Calculations on Li2TeO3 (space group C2/c) with PBE+D3(BJ) yield a calculated minimum direct energy gap of 3.566 eV.
Calculations on the sodium cadmium tin telluride Na2CdSnTe4 (space group I-42m) with HSE06@PBE yield a calculated minimum direct energy gap of 1.049 eV.
Calculations on the potassium silver oxide KAgO (space group I4/mmm) (sheared by +3% between the [110] and [001] axes) with HSE06@PBE yield a calculated minimum direct energy gap of 2.966 eV.
Calculations on a 2D sheet of ordered W0.5Mo0.5S2 (biaxially strained in plane by +1.5%) with DFT (LDA) yield a calculated minimum direct energy gap of 1.710 eV.
With DFT (PBE), we obtain for GaAlN2 (space group P3m1) (-1% biaxial strain in the (0001) plane) a calculated minimum direct energy gap of 2.882 eV.
Calculations on tetragonal bismuth oxychloride (under 4 GPa) with DFT (LDA) yield a calculated minimum direct energy gap of 2.910 eV. Experiment gives BiOCl (P4/nmm) at ambient pressure a smallest direct gap of 3.5 eV (298 K, optical absorption).
Calculations on the calcium aluminum zirconium oxide CaAl2ZrO6 (space group P4/mmm) (with the lattice vectors of SrAl2ZrO6) with SCAN yield a calculated minimum direct energy gap of 2.781 eV.
Calculations on ordered Ge0.5Si0.5O2 (space group Cmmm) (biaxially strained by +1% in the (001) plane) with HSE06@PBE yield a calculated minimum direct energy gap of 4.912 eV.
With hybrid DFT (HSE06), we obtain for ordered LaCl1.5Br1.5 (space group Pm) a calculated minimum direct energy gap of 5.041 eV.
With r2SCANh, we obtain for the lanthanum lead hafnium oxide La2PbHfO6 (space group R-3) a calculated minimum direct energy gap of 3.744 eV.
Calculations on the potassium zinc zirconium oxide K2ZnZrO4 (space group F-43m) (under 1.5 GPa) with DFT (PBEsol) yield a calculated minimum direct energy gap of 2.189 eV.
Calculations on CaSrTiZrO6 (space group F-43m) with hybrid DFT (HSE06) yield a calculated minimum direct energy gap of 3.995 eV.
With HSEsol, we obtain for h-boron nitride (uniaxial [1-100] strain of -0.8%) (remark: doubtful: the cell may not be fully relaxed) a calculated minimum direct energy gap of 4.833 eV. As measured, BN (hexagonal (layered), P63/mmc) has a smallest direct gap of 6.42 eV (film, 300 K, photocurrent excitation spectroscopy).
With DFT (PBE), we obtain for Ga6AlAs6Sb (space group Cm) (under 2 GPa) a calculated minimum direct energy gap of 0.478 eV.
Calculations on In4AlBN6 (space group P3m1) with HSE06@PBE yield a calculated minimum direct energy gap of 1.099 eV.
With hybrid DFT (HSE06), we obtain for a 2D sheet of SnSb2Te4 a calculated minimum direct energy gap of 0.985 eV.
Calculations on the gallium aluminum nitride Ga2AlN3 (space group P3m1) with PW91 yield a calculated minimum direct energy gap of 2.216 eV. Experiment gives Ga2AlN3 (alloy, P63mc) a band gap of 4.09 eV (film, photoluminescence peak).
Calculations on GeTiO4 (space group P6_3mc) with DFT (PBEsol) yield a calculated minimum direct energy gap of 4.405 eV.
Calculations on ordered Cs0.5Rb0.5SnBr3 (space group P4/mmm) (+3% (100) biaxial strain, out-of-plane dimension fixed) with HSE06@PBE yield a calculated minimum direct energy gap of 1.215 eV.
Calculations on ordered Hf0.5Ti0.5S2 (space group P-3m1) (biaxially strained by -1% in the (0001) plane) with revTPSS (remark: doubtful: the gap is so narrow that the bands may be crossed or inverted) yield a calculated minimum direct energy gap of 0.459 eV.
Calculations on yttrium tantalate (space group I-4m2) with PBE0@PBE yield a calculated minimum direct energy gap of 5.578 eV. Measurements on YTaO4 (C2/c) find a band gap of 5.0 eV (transmittance).
With DFT (PBEsol), we obtain for the lead tin titanium oxide Pb2SnTiO6 (space group P4/mmm) (under 6 GPa) a calculated minimum direct energy gap of 1.778 eV.
With optB88-vdW, we obtain for Janus SnSSe (space group P3m1) a calculated minimum direct energy gap of 0.740 eV.
Calculations on the lithium bismuth sulfide Li3BiS3 (space group R3c) with PBE0 yield a calculated minimum direct energy gap of 4.327 eV.
With GLLB-SC, we obtain for ordered AlSe0.625S0.375 (space group Pm) (+2.4% (001) biaxial strain, out-of-plane dimension fixed) a calculated minimum direct energy gap of 2.194 eV.
Calculations on lanthanum silver oxysulfide (space group P3m1) (under 1 GPa) with hybrid DFT (HSE06) yield a calculated minimum direct energy gap of 1.070 eV.
With HSE06@PBE, we obtain for ordered CaMg0.5Zn1.5O3 (space group R3) a calculated minimum direct energy gap of 3.337 eV.
With DFT (PBEsol), we obtain for a 2D sheet of gallium(II) sulfide (+0.75% in-plane uniaxial strain perpendicular to the shortest lattice vector) a calculated minimum direct energy gap of 2.768 eV.
Calculations on ordered Sc0.5Al0.5N (space group R-3m) with TPSS yield a calculated minimum direct energy gap of 2.593 eV.
With optB88-vdW, we obtain for the magnesium zinc oxide Mg2ZnO3 (space group P-3m1) (+1% (11-20) biaxial strain, out-of-plane dimension fixed) a calculated minimum direct energy gap of 2.969 eV.
With GW (G0W0 from PBE), we obtain for Mg2TiSiO6 (space group R3) a calculated minimum direct energy gap of 5.756 eV.
Calculations on rosiaite-type lead metaantimonate (biaxially strained by +1.5% in the (11-20) plane) with AM05 yield a calculated minimum direct energy gap of 2.425 eV.